Simulation summary

At the r2SCAN+rVV10 level, Ca2TeS (R-3m, rhombohedral) shows a volume of 27.1 Å³/atom. In experiments on GaLiSi2O6 (C2/c), the volume is 10.13 Å³/atom (diffraction). According to r²SCAN, GaLiSi2O6 (C2/c, monoclinic) has a volume of 10.2 Å³/atom.